Computed values

r²SCAN predicts that Be4AuRh5 [No. 123] has a formation energy from the elements of -0.46 eV per atom.

PBEsol gives Si: the Si(001) surface with 1 C, 2 F and 1 H added, and 1 Si removed, structure 02d712 an energy relative to the starting structure of -6.71 eV.

HSE06 predicts that four-coordinate vacancy next to Ti in HfO2 (Δμ(O) = −4 eV) (remark: Fermi level 2 eV below the conduction edge) has a defect formation energy (DFE) of 2.34 eV.

r2SCAN predicts that Be-doped GaAs (10^18.03 cm⁻³) grown at 600 °C with an anion share of 0.5 has a base-10 logarithm of the hole concentration per cm³ of 17.99 and a supersaturation expressed as a chemical potential difference of -0.883 eV.

PBE surface energies in the Wulff construction predicts that Ir3Ta (L12) at Ta richness 0.35 has an exposure percentage of the dominant crystal planes of 57.2 %.

r2SCAN+rVV10 predicts that strontium pernitride (SrN2) [No. 139] has a formation energy from the elements of -0.73 eV per atom.

r²SCAN gives ScGdCBr [No. 160] a magnetic moment per atom of 1.89 μB per atom.

r2SCAN+rVV10 predicts that tetragonal lithium metaborate has a volume per atom of 7.1 Å^3/atom. In the lab, LiBO2 (P21/c) shows a volume of 9.26 Å³/atom (diffraction).

the study of doping limits (r2SCAN, against HSE06's band edges) gives ZnSr2O2Cl2 [No. 139] a p-type Fermi-level pinning energy above the valence-band maximum of -0.39 eV and an n-type doping limit below the conduction band minimum of 1.15 eV.

r2SCAN+rVV10 predicts that SrPtGe3 [I4mm] has a formation energy from the elements of -0.67 eV per atom.

PBE predicts that the H-Si(O)(O)-CH2-Si-CH3 dimer structure has an energy cost of strain and steric crowding of 1.24 eV per dimer and an ionisation energy I of 3.93 eV.

r2SCAN+U gives a neutral O vacancy in β-MnO2 [P42/mnm] a vacancy-induced change in total magnetic moment of 0.00 μ_B.